Crystal  Space group  experiment  Method  Volume [Å³ per atom]
Na₃SbSe₃  P2₁3  -  r²SCAN+rVV10  25.4
Na₂Cu₃Ge₄O₁₂  P1̄  volume 12.12 Å³/atom (298 K, diffraction)  r²SCAN+U  12.2
Cu15Al4Ge  P4/mmm  -  r2SCAN  12.1
Sr₂GaIrO₆  C2/m  -  r2SCAN  11.9
C₁₂H₃₆AlCl₃O₆S₆  R3̄  -  r²SCAN+rVV10  10.2
Cs₃Na₂Sb₄  C2/m  -  r²SCAN+rVV10  41.4
RbAmO₂  R3̄m  -  r2SCAN  18.4
Sn₂GeSe₃  Immm  -  r²SCAN+rVV10  25.1
Sc₂Ru₅GaB₂  P4/mbm  -  r2SCAN  13.1
Y₃HfRu₄  R3̄m  -  r2SCAN  18.7
MgAgAu6  P-6m2  -  r2SCAN  17.4
BaCu₂SnSe₃S  P1  -  r²SCAN+rVV10  25.7
Cr₂MnAl  P4mm  -  r2SCAN  13.4
KSeO₃F  P3̄m1  -  r2SCAN  20.7
Sc3Pt7Si4  C2/m  -  r2SCAN  15.9
Rb₂WI₂Cl₄  I4/mmm  -  r²SCAN+U+rVV10  32.5